Simulation summary

Ag$_{2}$YbLiSb$_{2}$ (space group #164); PET-OMat-S (machine-learned potential); C$_{44}$ 16.34 GPa; maximum phonon frequency at Γ (simulation cell) 272.6 1/cm; ν$_{H}$ 0.365; longitudinal acoustic velocity (polycrystalline average) 3.285 km s⁻¹; transverse acoustic velocity v$_{T}$ in polycrystalline form 1.515 km s⁻¹; Debye temperature derived from elastic moduli 181.3 K
Cu$_{2}$NaKSe$_{2}$ (space group #164); DFT-PBEsol; C$_{44}$ 16.31 GPa; maximum phonon frequency at Γ (simulation cell) 205.4 1/cm; ν$_{H}$ 0.258; longitudinal acoustic velocity (polycrystalline average) 4.109 km s⁻¹; transverse acoustic velocity v$_{T}$ in polycrystalline form 2.348 km s⁻¹; Debye temperature derived from elastic moduli 278.9 K
GaPdZr (space group #194); PET-OMAD-S (machine-learned potential); C$_{44}$ 37.85 GPa; ν$_{H}$ 0.335; longitudinal acoustic velocity (polycrystalline average) 4.661 km s⁻¹; transverse acoustic velocity v$_{T}$ in polycrystalline form 2.322 km s⁻¹; Debye temperature derived from elastic moduli 304.2 K
ZnO; DFT (LDA); C$_{44}$ 35.52 GPa; ν$_{H}$ 0.383; longitudinal acoustic velocity (polycrystalline average) 6.007 km s⁻¹; transverse acoustic velocity v$_{T}$ in polycrystalline form 2.620 km s⁻¹; Debye temperature derived from elastic moduli 390.1 K; vs experiment: C44 42.47 GPa, Poisson's ratio 0.36 (polycrystal, 298 K), longitudinal speed of sound 6.4 km/s (zincite), transverse speed of sound 2945 m/s, or 2.945 km/s (wurtzite), Debye temperature 415 K
MgSr$_{2}$Ba (space group #99); MACE-MPA-0 (machine-learned potential); C$_{44}$ 12.52 GPa; maximum phonon frequency at Γ (simulation cell) 150.8 1/cm; ν$_{H}$ 0.232; longitudinal acoustic velocity (polycrystalline average) 3.051 km s⁻¹; transverse acoustic velocity v$_{T}$ in polycrystalline form 1.802 km s⁻¹; Debye temperature derived from elastic moduli 163.7 K
RuNb$_{5}$Si$_{2}$ (space group #115); MACE-MPA-0 (machine-learned potential); C$_{44}$ 64.99 GPa; maximum phonon frequency at Γ (simulation cell) 308.8 1/cm; ν$_{H}$ 0.318; longitudinal acoustic velocity (polycrystalline average) 6.346 km s⁻¹; transverse acoustic velocity v$_{T}$ in polycrystalline form 3.277 km s⁻¹; Debye temperature derived from elastic moduli 432.0 K
CsBrCl$_{2}$ (space group #166); SevenNet-l3i5 (machine-learned potential); C$_{44}$ 1.20 GPa; maximum phonon frequency at Γ (simulation cell) 252.1 1/cm; ν$_{H}$ 0.376
BiMgSr (space group #139); PET-OMat-S (machine-learned potential); C$_{44}$ 14.29 GPa; maximum phonon frequency at Γ (simulation cell) 192.8 1/cm; ν$_{H}$ 0.266; longitudinal acoustic velocity (polycrystalline average) 3.193 km s⁻¹; transverse acoustic velocity v$_{T}$ in polycrystalline form 1.803 km s⁻¹; Debye temperature derived from elastic moduli 188.5 K
Al$_{8}$Fe$_{2}$CoMn (space group #123), 1 + 1 superlattice; PET-OMat-S (machine-learned potential); C$_{44}$ 142.1 GPa; ν$_{H}$ 0.275; longitudinal acoustic velocity (polycrystalline average) 7.019 km s⁻¹; transverse acoustic velocity v$_{T}$ in polycrystalline form 3.911 km s⁻¹; Debye temperature derived from elastic moduli 552.2 K
SnHgSr$_{2}$ (space group #123); PET-MAD-S 1.6 (machine-learned potential); C$_{44}$ 32.76 GPa; ν$_{H}$ 0.155; longitudinal acoustic velocity (polycrystalline average) 3.700 km s⁻¹; transverse acoustic velocity v$_{T}$ in polycrystalline form 2.363 km s⁻¹; Debye temperature derived from elastic moduli 243.9 K
Cu10AlIn (space group P-62m), 1 + 1 superlattice; MACE-MPA-0 (machine-learned potential); C$_{44}$ 38.72 GPa; ν$_{H}$ 0.356; longitudinal acoustic velocity (polycrystalline average) 4.592 km s⁻¹; transverse acoustic velocity v$_{T}$ in polycrystalline form 2.174 km s⁻¹; Debye temperature derived from elastic moduli 310.2 K
InAuCuZr$_{3}$ (space group #123), 1 + 1 superlattice; PET-MAD-S 1.6 (machine-learned potential); C$_{44}$ 62.59 GPa; ν$_{H}$ 0.351; longitudinal acoustic velocity (polycrystalline average) 3.911 km s⁻¹; transverse acoustic velocity v$_{T}$ in polycrystalline form 1.875 km s⁻¹; Debye temperature derived from elastic moduli 233.0 K
wurtzite GaP (space group #186); DFT-HSE06; C$_{44}$ 47.09 GPa; ν$_{H}$ 0.236; Vickers hardness (empirical model) 8.620 GPa; longitudinal acoustic velocity (polycrystalline average) 6.334 km s⁻¹; transverse acoustic velocity v$_{T}$ in polycrystalline form 3.725 km s⁻¹; Debye temperature derived from elastic moduli 450.4 K; vs experiment: GaP (F-43m): Poisson's ratio 0.305 (298 K), Knoop hardness 9.45 GPa (25 g load, varies by ±1550 MPa with indenter orientation), longitudinal speed of sound 6.32 km/s (298 K), transverse speed of sound 3.75 km/s; GaP (zincblende, F-43m): Debye temperature 456 K
wurtzite AlN (space group P63mc); PET-MAD-S 1.6 (machine-learned potential); C$_{44}$ 117.7 GPa; ν$_{H}$ 0.231; Vickers hardness (empirical model) 19.10 GPa; longitudinal acoustic velocity (polycrystalline average) 10.51 km s⁻¹; transverse acoustic velocity v$_{T}$ in polycrystalline form 6.220 km s⁻¹; Debye temperature derived from elastic moduli 939.5 K; vs experiment: C44 120 GPa (wurtzite, 300 K), Poisson's ratio 0.237 (ceramic, sintered, 4-6 um grains, 1-2% voids), Knoop hardness 12 GPa (295 K), longitudinal speed of sound 10400 m/s, or 10.4 km/s (single crystal, thickness extensional mode), transverse speed of sound 6.27 km/s (ceramic, hot pressed, 1% porosity), Debye temperature 950 K (hexagonal, from elastic constants, from polycrystalline elastic constants)
CoVSi$_{2}$ (space group #129); PET-OMat-S (machine-learned potential); C$_{44}$ 131.2 GPa; maximum phonon frequency at Γ (simulation cell) 417.7 1/cm; ν$_{H}$ 0.230; longitudinal acoustic velocity (polycrystalline average) 7.530 km s⁻¹; transverse acoustic velocity v$_{T}$ in polycrystalline form 4.460 km s⁻¹; Debye temperature derived from elastic moduli 635.9 K
Ag$_{2}$CaSrP$_{2}$ (space group #164); PET-OMAD-S (machine-learned potential); C$_{44}$ 33.34 GPa; maximum phonon frequency at Γ (simulation cell) 264.3 1/cm; ν$_{H}$ 0.251; longitudinal acoustic velocity (polycrystalline average) 4.602 km s⁻¹; transverse acoustic velocity v$_{T}$ in polycrystalline form 2.653 km s⁻¹; Debye temperature derived from elastic moduli 316.5 K
BeAlGaTe4 (space group I-4), 1 + 1 superlattice; PET-OMat-S+D3(BJ) (machine-learned potential); C$_{44}$ 34.40 GPa; maximum phonon frequency at Γ (simulation cell) 470.3 1/cm; ν$_{H}$ 0.226; longitudinal acoustic velocity (polycrystalline average) 3.766 km s⁻¹; transverse acoustic velocity v$_{T}$ in polycrystalline form 2.241 km s⁻¹; Debye temperature derived from elastic moduli 243.6 K
In$_{3}$Ir$_{2}$ (space group #164); PET-OMAD-S (machine-learned potential); C$_{44}$ 46.67 GPa; ν$_{H}$ 0.337; longitudinal acoustic velocity (polycrystalline average) 4.078 km s⁻¹; transverse acoustic velocity v$_{T}$ in polycrystalline form 2.022 km s⁻¹; Debye temperature derived from elastic moduli 252.3 K
MnCu2Ag2ZnAl2 (space group P4/mmm), 2 + 2 superlattice; PET-OMat-S (machine-learned potential); C$_{44}$ 60.64 GPa; ν$_{H}$ 0.364; longitudinal acoustic velocity (polycrystalline average) 4.467 km s⁻¹; transverse acoustic velocity v$_{T}$ in polycrystalline form 2.066 km s⁻¹; Debye temperature derived from elastic moduli 283.0 K
Ni$_{3}$Fe$_{2}$Ca (space group #191); SevenNet-0 (machine-learned potential); C$_{44}$ 51.88 GPa; ν$_{H}$ 0.317; longitudinal acoustic velocity (polycrystalline average) 5.587 km s⁻¹; transverse acoustic velocity v$_{T}$ in polycrystalline form 2.893 km s⁻¹; Debye temperature derived from elastic moduli 396.3 K
BeHgGe2As4 (space group I-4); MACE-MPA-0 (machine-learned potential); C$_{44}$ 30.38 GPa; maximum phonon frequency at Γ (simulation cell) 460.1 1/cm; ν$_{H}$ 0.328; longitudinal acoustic velocity (polycrystalline average) 4.010 km s⁻¹; transverse acoustic velocity v$_{T}$ in polycrystalline form 2.029 km s⁻¹; Debye temperature derived from elastic moduli 237.1 K
AgGaSe2 (space group P-4m2); DFT-HSE06; C$_{44}$ 24.61 GPa; ν$_{H}$ 0.339; longitudinal acoustic velocity (polycrystalline average) 3.837 km s⁻¹; transverse acoustic velocity v$_{T}$ in polycrystalline form 1.893 km s⁻¹; Debye temperature derived from elastic moduli 216.1 K; vs experiment: AgGaSe2 (chalcopyrite, I-42d): Debye temperature 156 K
Ni$_{2}$Pt$_{4}$CoMnFe$_{4}$ (space group #99), 1 + 1 superlattice; MACE-MPA-0 (machine-learned potential); C$_{44}$ 117.7 GPa; ν$_{H}$ 0.306; longitudinal acoustic velocity (polycrystalline average) 5.029 km s⁻¹; transverse acoustic velocity v$_{T}$ in polycrystalline form 2.657 km s⁻¹; Debye temperature derived from elastic moduli 372.5 K
NbSeSH (space group #160), 2 + 2 superlattice; SevenNet-0+D3(BJ) (machine-learned potential); C$_{44}$ 8.10 GPa; ν$_{H}$ 0.378